Calculated properties

Calculations on Mg2SnGeO6 [C2/m] (superlattice period 1 + 1) with r²SCAN yield a mean atomic volume of 10.0 A^3/atom. Calculations on FePtMn2Co2Ni2 [Amm2] (superlattice period 1 + 1) with PBEsol+DMFT yield a largest persistent d-electron local moment in the paramagnet of 3.005 Bohr magnetons and a maximum equal-time d-shell moment of 3.326 Bohr magnetons. With HSE06, we obtain for Pt6AgAu [P4/mmm] (superlattice period 1 + 1) (remark: doubtful: it includes the strain energy of another functional's geometry) a formation energy per atom of 0.01 eV/atom. Calculations on CaCdSi2O6 [P4/mmm] (superlattice period 1 + 1) with HSE06 yield a formation energy per atom of -2.40 eV/atom. Calculations on Nb2Ir3Ru3 [P-6m2] (superlattice period 1 + 1) with r²SCAN yield a mean density of states in a window of roughly ±0.4 eV centred on EF of 0.959 states/eV per atom. Calculations on NaLiTa2O6 [R3] (superlattice period 2 + 2) with WC (remark: doubtful) yield a harmonic mean of the directional hole effective masses of 5.138 m₀. With HSE06, we obtain for delafossite AgAlO2 [R-3m] a formation energy per atom of -2.03 eV/atom. Calculations on ScGaInAlN4 [Pm] (superlattice period 1 + 1) with r²SCAN yield a mean nearest-neighbour (NN) distance of scandium for a coordination number of 4 of 2.101 Å and a mean nearest-neighbour (NN) distance of gallium for a coordination number of 4 of 1.966 Å. With PBEsol, we obtain for Nd2InAl [P4/mmm] a maximum local spin moment of 3.127 Bohr magnetons, a mean density of states in a window of roughly ±0.4 eV centred on EF of 3.088 states/eV per atom and a spin polarization P close to the Fermi level of 76.69 %. With PBEsol, we obtain for RbZnAs [P6_3/mmc] a density of 4.500 g/cm^3, a mean nearest-neighbor separation of 2.836 Å, a length of lattice vector a of 4.217 Å, a unit-cell edge length c of 10.82 Å and a mean nearest-neighbour (NN) distance of arsenic for a coordination number of 3 of 2.435 Å. With HSE06, we obtain for InAlNSb [P-4m2] a calculated band-gap energy of 0.00 eV. Calculations on cubic CaSiO3 perovskite [Pm-3m] with MACE-MPA-0 (machine-learned potential) yield a mean atomic volume of 9.4 A^3/atom. As measured, CaSiO3 (P-1) has a volume of 12.18 Å³/atom (diffraction). Calculations on CoCuF4 [P-42_1m] (superlattice period 2 + 2) with r²SCAN yield a mean density of states in a window of roughly ±0.4 eV centred on EF of 0.366 states/eV per atom, a spin polarization P close to the Fermi level of -99.57 % and a maximum local spin moment of 2.857 Bohr magnetons. With PBEsol, we obtain for Ta8MnFeP2 [P422] (superlattice period 1 + 1) a density of 14.50 g/cm^3, a mean nearest-neighbor separation of 2.548 Å, a length of lattice vector a of 6.083 Å, a unit-cell edge length c of 5.016 Å, a mean nearest-neighbour (NN) distance of iron for a coordination number of 10 of 2.556 Å and a mean nearest-neighbour (NN) distance of manganese for a coordination number of 10 of 2.556 Å. Calculations on D019 MoIr3 with LDA yield a mean density of states in a window of roughly ±0.4 eV centred on EF of 0.648 states/eV per atom. Calculations on Hf2Au2InGa [R3m] (1 + 1 superlattice) with HSE12 yield a calculated band-gap energy of 0.81 eV. Calculations on Yb2Eu2Bi2O [I4/mmm] (superlattice period 1 + 1) with TASK (remark: 4f moments left out) yield a mean density of states in a window of roughly ±0.4 eV centred on EF of 1.465 states/eV per atom, a spin polarization P close to the Fermi level of 99.93 % and a maximum local spin moment of 6.618 Bohr magnetons. Calculations on Zr2Ti2TeSSe6 [Pm] (superlattice period 1 + 1) with LDA yield a mean density of states in a window of roughly ±0.4 eV centred on EF of 0.412 states/eV per atom. With PBEsol, we obtain for fluorite ceric oxide a vL (polycrystal) of 6.418 km/s, a transverse acoustic velocity vT in polycrystalline form of 3.322 km/s and a Debye temperature from elastic constants of 469.6 K. Experiment gives it a longitudinal speed of sound of 6.357 km/s (cubic fluorite, ceramic, ultrasonic time of flight in Paris-Edinburgh press), a transverse speed of sound of 3.39 km/s (cubic fluorite, ceramic, ultrasonic time of flight in Paris-Edinburgh press) and a Debye temperature of 455 K (polycrystal, calorimetric, T^3 term of the heat capacity below 10 K). Calculations on InSn [P4/mmm] (superlattice period 1 + 1) with HSE12s yield a calculated band-gap energy of 0.00 eV. When InSn (phase not stated) is measured, the band gap is 0 eV (a metal, no gap). Calculations on SrCuSi2 [Cmcm] with LDA yield a mean density of states in a window of roughly ±0.4 eV centred on EF of 0.351 states/eV per atom. With PBEsol, we obtain for Cu2C2N2SeS [Pm] (3 + 3 superlattice) a calculated band-gap energy of 2.02 eV. Calculations on Ni2CuSn [Amm2] with PBEsol yield a length of lattice vector a of 4.234 Å, a b-axis lattice constant of 5.264 Å, a unit-cell edge length c of 9.200 Å, a density of 9.706 g/cm^3, a mean nearest-neighbor separation of 2.541 Å and a mean nearest-neighbour (NN) distance of nickel for a coordination number of 12 of 2.620 Å. With PET-MAD-S 1.6+D3(BJ) (machine-learned potential), we obtain for CsRbHfF4Br2 [Cm] (1 + 1 superlattice) (remark: doubtful: it relaxed to a cell whose proportions differ from the given one's by over 8%) a Hill shear modulus of 5.28 GPa, a Young's modulus (Voigt–Reuss–Hill average) of 14.34 GPa, a maximum phonon frequency at Γ (simulation cell) of 556.5 1/cm, a Poisson's ratio (Hill) of 0.359, a vL (polycrystal) of 2.265 km/s and a transverse acoustic velocity vT in polycrystalline form of 1.064 km/s. With LDA, we obtain for SiSSe [C2/m] (remark: doubtful: it includes the strain energy of another functional's geometry) a formation energy per atom of -0.54 eV/atom. Calculations on CrCoCuIn [P4/nmm] (superlattice period 1 + 1) with PBEsol yield a mean density of states in a window of roughly ±0.4 eV centred on EF of 0.906 states/eV per atom, a spin polarization P close to the Fermi level of 46.13 %, a maximum local spin moment of 2.472 Bohr magnetons, a magnetocrystalline anisotropy energy (positive for an easy axis) of 0.078 meV atom⁻¹, a K_MCA (> 0 for an easy axis) of 0.931 MJ/m³ and an orbital magnetic moment of the most magnetic element of -0.016 Bohr magnetons. Calculations on Hf3Zr3FeSe2 [P31m] (superlattice period 2 + 2) with r²SCAN yield a formation energy per atom of -0.63 eV/atom. Calculations on CdSnSe [Cmme] with PBEsol yield a formation energy per atom of -0.22 eV/atom. With r²SCAN, we obtain for BaMgBiH [P4/nmm] an electron effective mass m* of 0.34 m₀. Calculations on Sc4Os3Ru3Co2 [R-3m] (superlattice period 1 + 1) with MACE-MPA-0 (machine-learned potential) yield a Hill shear modulus of 68.63 GPa, a Young's modulus (Voigt–Reuss–Hill average) of 184.7 GPa, an elastic stiffness c11 of 323.3 GPa, an elastic stiffness c12 of 184.0 GPa, an elastic stiffness c13 of 131.0 GPa and an elastic stiffness c33 of 271.6 GPa. Calculations on CoInSn [P4/nbm] (2 + 2 superlattice) with HSE06 yield a mean atomic volume of 18.1 A^3/atom. Calculations on Bi2O3 [P-3m1] with BLYP yield a K0 of 110 GPa. In the lab, Bi2O3 (alpha, monoclinic, P21/c) shows a bulk modulus of 85.4 GPa (powder, 300 K, high-pressure synchrotron XRD).